Calculated properties

ZrSiSe (P4/nmm, #129) | r2SCAN+rVV10 | average volume per atom 18.6 A^3/atom [experiment: volume 18.30 Å³/atom (diffraction)]
LiIrSe2 (Pnma, #62) | DFT-r2SCAN | average volume per atom 17.5 A^3/atom
Zr5Ga2Si (I4/mcm) | DFT-r2SCAN | average volume per atom 20.0 A^3/atom
NiPtGe (P4/nmm, #129) | DFT-r2SCAN | average volume per atom 14.8 A^3/atom
Be5CN2 (I-4m2) | DFT-r2SCAN | average volume per atom 6.8 A^3/atom
BaZr2S4 (I4/mmm) | r2SCAN+rVV10 | average volume per atom 23.8 A^3/atom
LiPt4Ga3 (P4/mmm) | DFT-PBE | average volume per atom 14.7 A^3/atom
CsLi2Pt6 (P-62m, #189) | DFT-PBE | average volume per atom 22.1 A^3/atom